First-principles data

HSE12s predicts that ordered ZrAgAl0.5Ga0.5 (P-6m2) has a calculated band gap Eg of 0.00 eV.
HSE06 hybrid DFT gives Sc6O (P-31m) a calculated band gap Eg of 0.00 eV.
HSE06 hybrid DFT predicts that YScAlN3 (P3m1) has a calculated band gap Eg of 1.25 eV.
HSE06 hybrid DFT predicts that NbPt2 (Fd-3m) (fixed NbCo2 cell) has a calculated band gap Eg of 0.00 eV.
HSE06 hybrid DFT predicts that Sc3ZrCu2 (P4/mmm) ((001)-plane biaxial strain: -1.2%) has a calculated band gap Eg of 0.00 eV.
Hartree-Fock gives SnGe3S4 (Pm) (+1.2% biaxial strain in the (001) plane) a calculated band gap Eg of 6.19 eV. As measured, Ge0.75Sn0.25S (Pnma) has a band gap of 1.4 eV (nanostructure, diffuse reflectance).
HSEsol gives Mo6SiAs (Pm-3) a calculated band gap Eg of 0.00 eV.
DFT-LDA predicts that CeSH (P63/mmc) (fixed CeSeH cell) has a calculated band gap Eg of 0.00 eV.
HSE06 hybrid DFT gives ordered Mg0.75Cd0.25Te0.5S0.5 (Cmm2) a calculated band gap Eg of 2.18 eV.
HSE06 hybrid DFT predicts that ordered Ta2.5Nb0.5Si2 (P4/m) has a calculated band gap Eg of 0.00 eV.
SCAN+rVV10 gives Nb3Mo2Ru (P4/mmm) a calculated band gap Eg of 0.00 eV.
HSE06 hybrid DFT gives KNa2POS3 (Cm) a calculated band gap Eg of 4.26 eV.
HSE06 hybrid DFT gives TiB3N4 (Pm) a calculated band gap Eg of 0.00 eV.
DD-PBE0 predicts that Rb2Li2CaZnSe4 (C222) has a calculated band gap Eg of 3.71 eV.
GW (G0W0@HSE06) gives AsSO3F (P21/m) a calculated band gap Eg of 6.84 eV.
HSE06 hybrid DFT gives ordered Pd2In0.5Ga0.5Al2 (C2/m) (at p = 3 GPa) a calculated band gap Eg of 0.00 eV.
PBEsol0 predicts that Mg3NSb (Pm-3m) has a calculated band gap Eg of 2.10 eV. As measured, Mg3NSb (Pm-3m) has a smallest direct gap of 1.3 eV (film, 295 K, optical absorption onset).
HSE06 hybrid DFT predicts that Li2PbSnCl6 (R3) has a calculated band gap Eg of 4.49 eV.
N12-SX predicts that Ge4SF6 (R3) (at p = 4.5 GPa) has a calculated band gap Eg of 3.76 eV.
HSE06 hybrid DFT predicts that Fr2NbOF5 (I4mm) (ε_[100] = -1.5%, uniaxial) has a calculated band gap Eg of 6.29 eV.
HSE03 predicts that Ga2S2Te (I41md) (-3% uniaxial strain along [100]) has a calculated band gap Eg of 2.73 eV.
revTPSS gives ordered CdS0.6Te0.4 (Imm2) a calculated band gap Eg of 0.42 eV. Measurements on CdS0.6Te0.4 (alloy) find an optical gap of 1.54 eV (film, direct allowed transition, Tauc plot).
rev-vdW-DF2 gives BN (P-6m2) (-4.5% uniaxial strain along [1-100]) a calculated band gap Eg of 4.25 eV. Experimentally, unstrained BN (P-6m2) has an optical gap of 6.04 eV (deep-UV cryogenic micro-photoluminescence of the exciton).
WC gives HfRhNiCu (Pmmm) ((001)-plane biaxial strain: +0.8%) a calculated band gap Eg of 0.00 eV.